First-principles data

Within PET-MAD-S 1.6 (machine-learned potential), TiNbRu3Al [Amm2] is found to have a Hill-averaged shear modulus GH of 109.4 GPa, a Young's modulus E in the Hill approximation of 276.4 GPa, a νH of 0.264, a longitudinal wave velocity of the polycrystalline aggregate of 6.194 km s⁻¹, a polycrystalline shear wave velocity of 3.509 km s⁻¹ and a Debye temperature ΘD from the average sound velocity of 474.5 K. double perovskite Sr2CoTeO6 was studied in r2SCAN+rVV10, where its highest spin moment of any atom equals 2.627 μ_B. As measured, it has an ordered moment of 2.25 μB (for Co, 4 K, neutron powder diffraction). Within hybrid DFT (HSE06), a F dopant on an O site (site 1 of 3) in ruthenium oxide [C2/m] (1 out of 24) is found to have a density of states within about 0.4 eV of the Fermi energy of 0.236 states/eV per atom. the Ir3RhAl4(100) surface [I4/mmm] (thickness t = 4.2 Å) was studied in DFT (r2SCAN), where its E_vac − EF equals 4.98 eV. Within r2SCAN+D3(BJ), neutral interstitial Ar in Sr2NbO4 [I4/mmm] (periodic cell with 35 atoms) is found to have a density of states within about 0.4 eV of the Fermi energy of 0.345 states/eV per atom. A Sn dopant on an Al site in ordered W2.5Mo0.5Al [P-4m2] (1 out of 8) was studied in BEEF-vdW, where its density of states within about 0.4 eV of the Fermi energy equals 0.440 states/eV per atom. Within AM05, a Rh dopant on a Sn site in L12 Pd3Sn (1 out of 8) (remark: doubtful) is found to have a net spin magnetisation per cell of 0.002 μ_B and a highest spin moment of any atom of 0.001 μ_B. zinc monoxide [I4cm] was studied in DD-r2SCANH, where its calculated maximum gap around the Fermi energy equals 3.650 eV and its calculated gap between the highest occupied and lowest unoccupied levels equals 3.650 eV. Experiment gives ZnO (P63mc) a band gap of 3.3 eV (298 K). Within DFT (r2SCAN), Co substituting for Bi in tetragonal zircon BiVO4 [I41/amd] (1 in 8) is found to have a net spin magnetisation per cell of 4 μ_B and a highest spin moment of any atom of 3.008 μ_B. A neutral Se vacancy (next to 1 La, 2 Sc and 3 Tl) in LaScTl2Se4 [P2/m] (32-atom cell) was studied in hybrid DFT (HSE06), where its calculated maximum gap around the Fermi energy equals 1.137 eV and its calculated gap between the highest occupied and lowest unoccupied levels equals 0.580 eV. The (100) surface of LaAg4Al2 [I4/mmm] (10.4 Å film) was studied in DFT (PBEsol), where its E_vac − EF equals 3.98 eV. An isolated sheet of Hf3Zr2S8Te2 [Cm] (2L) was studied in rVV10, where its density of states within about 0.2 eV of the Fermi energy equals 0.144 states/eV per atom. Within r2SCANh, an Au dopant on a Se site in β-indium(II) selenide (1 out of 16) (remark: doubtful) is found to have a calculated maximum gap around the Fermi energy of 0.826 eV, a net spin magnetisation per cell of 0.500 μ_B and a highest spin moment of any atom of 0.053 μ_B. Measurements on undoped InSe (P63/mmc) find a band gap of 1.27 eV (300 K, optical absorption). ordered HfSe1.8Te0.2 [P3m1] was studied in optB88-vdW, where its density of states within about 0.4 eV of the Fermi energy equals 0.177 states/eV per atom. the CsGaH4(100) surface [Pnma] (thickness t = 9.9 Å) was studied in hybrid DFT (HSE06) (remark: doubtful: two programs disagree under PBEsol), where its film thickness t from the outermost nuclear positions equals 10.16 Å and its shortest interatomic contact equals 1.588 Å. Within DFT (r2SCAN), neutral interstitial C in MnFeCoNi [I-4m2] (periodic cell with 32 atoms) is found to have a density of states within about 0.4 eV of the Fermi energy of 0.969 states/eV per atom, a spin polarization ratio near the Fermi energy of -30.49 %, a net spin magnetisation per cell of 62.37 μ_B and a highest spin moment of any atom of 3.243 μ_B.